Simulation summary

Task: estimate the rVV10 result for WVSe2Te2 (space group No. 187).
Answer: average DOS within approximately ±0.4 eV of the Fermi level 0.315 states/eV per atom, spin polarisation in the vicinity of the Fermi level -25.19 % and maximum site-projected spin moment 0.873 μB

Q: What does PBE give for an isolated sheet of VReSeS3 (remark: doubtful)?
A: The ionization potential (IP) is 5.19 eV.

Q: What does LDA give for RuPtNi4Si6 (space group I-42m)?
A: The V/N is 13.1 Å3/atom.

Task: estimate the r2SCAN result for CoPdNi (space group No. 156).
Answer: average DOS within approximately ±0.2 eV of the Fermi level 1.066 states/eV per atom, average Fermi velocity 3.338 10⁵ m/s, spin polarisation in the vicinity of the Fermi level -72.27 % and maximum site-projected spin moment 2.079 μB

Q: What does rigid-ion Morse (force field) give for the ZnZrO3 (11-20) surface (space group No. 161) (10.6 Å thick layer)?
A: The surface formation energy is 2.18 J m-2.

Q: What does PBEsol give for Ba2ZrPbO6 (space group No. 225) (remark: doubtful)?
A: The directionally averaged hole effective mass (harmonic mean) is 1.198 m₀.

Q: What does PBEsol give for Ge4SnSiN8 (space group No. 6)?
A: The V/N is 12.7 Å3/atom.

Task: estimate the r2SCAN result for a neutral vacant C site in Hf2InC MAX phase (space group No. 194) (32-atom host supercell).
Answer: mean radial displacement of the defect's first coordination shell (positive outward) 0.071 Å and max. displacement of host atoms 0.073 Å

Task: estimate the LDA result for neutral interstitial Te in TiSnS3Te (space group No. 156) (24-atom host supercell).
Answer: average DOS within approximately ±0.4 eV of the Fermi level 0.370 states/eV per atom

Q: What does HSE06@PBE give for an isolated sheet of BiNbC2 (space group No. 160) (1 layer thick) (remark: doubtful)?
A: The ionization potential (IP) is 6.06 eV.

Q: What does PBEsol+D3(BJ) give for a neutral vacant Rb site in RbO3Cl (space group No. 160) (vs. pure elements, 35 atoms/cell) (remark: doubtful: it includes the strain energy of another functional's geometry)?
A: The defect formation enthalpy ΔH_f is 5.88 eV.

Task: estimate the PBEsol result for a substitutional O impurity at the N site in rock-salt ZrN (space group No. 225) (1-in-16 replacement).
Answer: average DOS within approximately ±0.4 eV of the Fermi level 0.313 states/eV per atom

Task: estimate the r2SCAN result for neutral Al on the P site in GaAl2PAs2 (space group No. 156) (24-atom host supercell) (remark: doubtful).
Answer: calculated width of the largest electronic gap close to E_F 0.552 eV

Task: estimate the PBE result for As substituting for Si (next to 1 Ge, 4 Si, 3 V and 2 W) in VW3Ge2Si6 (space group C2/m) (1 in 18) (remark: doubtful: it includes the strain energy of another functional's geometry).
Answer: substitutional energy 0.49 eV

As measured, SnSeS (alloy, P-3m1) has a band gap of 1.59 eV (nanostructure, diffuse reflectance).
Q: What does HSE06@PBE give for neutral S on the Se site in SnSeS (space group No. 74) (24-atom host supercell)?
A: The calculated width of the largest electronic gap close to E_F is 1.166 eV and the calculated energy gap between occupied and unoccupied states is 1.166 eV.

In experiments on AgF2 (Pbca), the formation enthalpy is -354 kJ/mol (298.15 K).
Q: What does r²SCAN+D3(BJ) give for α-AgF2?
A: The heat of formation is -1.30 eV per atom.

Task: estimate the r2SCAN result for a neutral vacant Mo site in WMo3 (space group No. 166) (W-rich case, periodic cell with 32 atoms) (remark: doubtful: it includes the strain energy of another functional's geometry).
Answer: defect formation enthalpy ΔH_f 3.02 eV

Task: estimate the LAK result for the cubic LiI (110) surface (4.2 Å thick layer) (remark: doubtful: it includes the strain energy of another functional's geometry).
Answer: surface formation energy 0.14 J m-2

Task: estimate the PBE+D4 result for Mg4AgAu3 (space group Im-3m).
Answer: average DOS within approximately ±0.4 eV of the Fermi level 0.277 states/eV per atom and MgAu–MgAg mixing energy (Pm-3m endmembers as reference) -3.619 meV atom⁻¹

Task: estimate the r²SCAN+D4 result for a neutral Mg vacancy (site 2 of 4) in Mg4ZnCdO6 (space group Pm) (24-atom cell).
Answer: total spin moment m_s of the cell 2 μB and maximum site-projected spin moment 0.359 μB

Q: What does PBEsol+D3(BJ) give for neutral Te on the Se site in Zn3SeTe2 (space group No. 119) (vs. pure elements, 30 atoms/cell) (remark: doubtful: it includes the strain energy of another functional's geometry)?
A: The defect formation enthalpy ΔH_f is 0.59 eV.

Q: What does PBE give for a neutral Al-on-In antisite (site 3 of 3) in In5AlP6 (space group P-4m2) (24-atom cell, from the pure elements)?
A: The defect formation enthalpy ΔH_f is -0.72 eV.

Task: estimate the PBE result for VO2(R).
Answer: average DOS within approximately ±0.2 eV of the Fermi level 0.511 states/eV per atom, spin polarisation in the vicinity of the Fermi level 96.63 % and maximum site-projected spin moment 1.051 μB

Task: estimate the PBEsol result for Ge5Si2C5 (space group Pm).
Answer: calculated energy gap 0.00 eV